DFT (PBEsol) gives tetragonal TaSbO<sub>5</sub> (#107) (at 5 GPa) (remark: doubtful) a reciprocal of the direction-averaged inverse hole effective mass of 1.430 mₑ.
MACE-MPA-0+D3(BJ) (machine-learned potential) gives ZrSSe (P3m1) an average volume per atom of 23 Å3/atom.
r2SCAN meta-GGA predicts that orthorhombic Cu<sub>2</sub>CsI<sub>3</sub> (#63) (+2.25% biaxial strain in the (010) plane, other dimensions held) has an electron effective mass of 0.29 mₑ.
DFT (PBEsol) predicts that rhombohedral Mn<sub>4</sub>LiO<sub>8</sub> (#166) (+1% uniaxial strain along [0001]) has an average volume per atom of 11 Å3/atom. In experiments on unstrained Mn4LiO8 (P213), the volume is 10.42 Å³/atom (293 K, diffraction).
SevenNet-l3i5 (machine-learned potential) gives hexagonal Ni<sub>5</sub>Pd (#187) an average volume per atom of 12 Å3/atom.
r2SCAN meta-GGA gives trigonal BNO<sub>4</sub> (#152) a calculated minimum direct energy gap of 6.026 eV.
DFT (PBEsol) predicts that hcp Ni (#194) has a mean density of states in a window of roughly ±0.2 eV centred on E<sub>F</sub> of 2.054 states/eV per atom, an average Fermi velocity of 2.084 10⁵ m/s, an electron spin polarization in an energy window around E<sub>F</sub> of -83.17 % and a maximum atom-resolved spin moment of 0.653 μ_B. As measured, Ni (Fm-3m) has an ordered moment of 0.62 μB (for Ni, neutron scattering).
revPBE gives GeSi7 (P-4m2) (-3% biaxial strain in the (001) plane) a calculated band gap of 0.3 eV.
r2SCAN meta-GGA gives rhombohedral Cu<sub>3</sub>K<sub>3</sub>As<sub>2</sub> (#166) (+3% biaxial strain in the (0001) plane) a (0001) out-of-plane strain of -2.199 %.
HSE06@PBE gives NaCl-type NaBr a calculated minimum direct energy gap of 5.310 eV. In experiments on it, the optical gap is 6.7 eV (lowest absorption peak).
PET-OMAD-S (machine-learned potential) predicts that monoclinic WO<sub>3</sub> (#14) (+1% uniaxial strain along [100]) has a strain-induced change in total energy of 1.588 meV/atom and a tension-positive uniaxial stress of 0.671 GPa.
HSE06@PBE gives rhombohedral AuNaC<sub>2</sub>N<sub>2</sub> (#148) a calculated band gap of 2.1 eV.
DFT (PBEsol) predicts that hexagonal InAs (#194) has a mass per unit volume of 6.881 g/cm^3, an average nearest-neighbor distance of 2.841 angstrom, an a-axis lattice constant of 3.951 angstrom, a cell length c of 6.775 angstrom and a shortest interatomic distance involving In of 2.841 angstrom. When InAs (F-43m) is measured, the density is 5.67 g/cm³.
PBEsol+D3(BJ) gives hexagonal Al<sub>5</sub>C<sub>3</sub>N (#186) a reciprocal of the direction-averaged inverse hole effective mass of 0.853 mₑ.
MACE-MPA-0+D3(BJ) (machine-learned potential) predicts that ZnO (P63/mmc) has an E<sub>f</sub> of -1.3 eV atom⁻¹. Measurements on ZnO (zincite, P63mc) find a formation enthalpy of -83.7 kcal/mol (298 K).
DFT-LDA gives L12 Pd3Fe (Pm-3m) a mean density of states in a window of roughly ±0.2 eV centred on E<sub>F</sub> of 1.003 states/eV per atom, an average Fermi velocity of 2.740 10⁵ m/s, an electron spin polarization in an energy window around E<sub>F</sub> of -46.87 % and a maximum atom-resolved spin moment of 3.210 μ_B. As measured, it has an ordered moment of 2.7 μB (Cu3Au type, for Fe).
rSCAN gives Ta2As3 (C2/m) (remark: doubtful: the average over energy may be far from the value at the Fermi level itself, and can even change the other way) a mean density of states in a window of roughly ±0.2 eV centred on E<sub>F</sub> of 0.502 states/eV per atom.
DFT (PBEsol) predicts that HfZrNb2O8 (P-4m2) (-1.5% biaxial strain in the (001) plane) (remark: doubtful) has a mean density of states in a window of roughly ±0.4 eV centred on E<sub>F</sub> of 0.526 states/eV per atom.
PBE+D4 predicts that simple cubic Se (Pm-3m) (at 4 GPa) has a mean density of states in a window of roughly ±0.2 eV centred on E<sub>F</sub> of 0.454 states/eV per atom and an average Fermi velocity of 16.82 10⁵ m/s.
r2SCAN meta-GGA predicts that trigonal TlKI<sub>2</sub> (#164) has a K<sub>0</sub> of 14 GPa.
MEAM (force field) gives orthorhombic Ni<sub>7</sub>Co<sub>2</sub>Fe<sub>2</sub>Mn (#47) (-2% biaxial strain in the (001) plane) a strain-induced change in total energy of 7.946 meV/atom and an average in-plane stress (tensile positive) of -5.833 GPa.
PBE+D3(BJ) predicts that rhombohedral Bi<sub>2</sub>SnP<sub>2</sub>I<sub>2</sub> (#160) (at 3 GPa) has an a-axis lattice constant of 3.859 angstrom, a cell length c of 43.52 angstrom, a mass per unit volume of 7.567 g/cm^3, an average nearest-neighbor distance of 2.889 angstrom, a minimum distance from Bi to its nearest neighbors of 2.674 angstrom and a longest Bi bond length in the first coordination shell of 3.327 angstrom.
DFT (PBE) predicts that tetragonal FeLaO<sub>2</sub>S (#123) has a mass per unit volume of 5.955 g/cm^3, an average nearest-neighbor distance of 2.220 angstrom, an a-axis lattice constant of 4.016 angstrom, a cell length c of 4.474 angstrom and an average distance from the Fe site to its 4 nearest neighbors of 2.008 angstrom.
MACE-MPA-0 (machine-learned potential) gives orthorhombic TaZrHf<sub>6</sub>N<sub>8</sub> (#42) (+3% biaxial strain in the (100) plane) a strain-induced change in total energy of 32.85 meV/atom and an average in-plane stress (tensile positive) of 14.26 GPa.
DFT (PBEsol) gives ScCo6InN2 (P4/mmm) (-3% biaxial strain in the (001) plane) an a-axis lattice constant of 3.671 angstrom, a cell length c of 7.775 angstrom, a mass per unit volume of 8.581 g/cm^3, an average nearest-neighbor distance of 2.009 angstrom, a minimum distance from Co to its nearest neighbors of 1.836 angstrom and a longest Co bond length in the first coordination shell of 1.964 angstrom.
PBE0@PBE predicts that orthorhombic TlCsP<sub>2</sub>S<sub>6</sub> (#44) (+2.4% biaxial strain in the (100) plane) has a calculated minimum direct energy gap of 3.573 eV.
rev-vdW-DF2 predicts that La2GeBr2 (R-3m) has a calculated minimum direct energy gap of 0.448 eV.
DFT (PBE) gives rhombohedral MnO (#166) an average volume per atom of 11 Å3/atom. When MnO (Fm-3m) is measured, the volume is 10.99 Å³/atom (diffraction).
PET-OMAD-S (machine-learned potential) predicts that orthorhombic WVZr (#74) (-1.2% biaxial strain in the (010) plane) has an average volume per atom of 17 Å3/atom.
DFT (PBE) predicts that tetragonal NiMnCoFe<sub>3</sub> (#99) (remark: doubtful) has a mean density of states in a window of roughly ±0.2 eV centred on E<sub>F</sub> of 1.058 states/eV per atom, an electron spin polarization in an energy window around E<sub>F</sub> of -8.94 % and a maximum atom-resolved spin moment of 2.434 μ_B.
DFT (PBEsol) gives hexagonal Nb<sub>2</sub>Sc (#194) an E<sub>f</sub> of 0.3 eV atom⁻¹.
DFT (PBE) gives a two-dimensional structure of ordered Hf<sub>0.5</sub>Zr<sub>0.5</sub>S<sub>2</sub> an EA of 5.3 eV.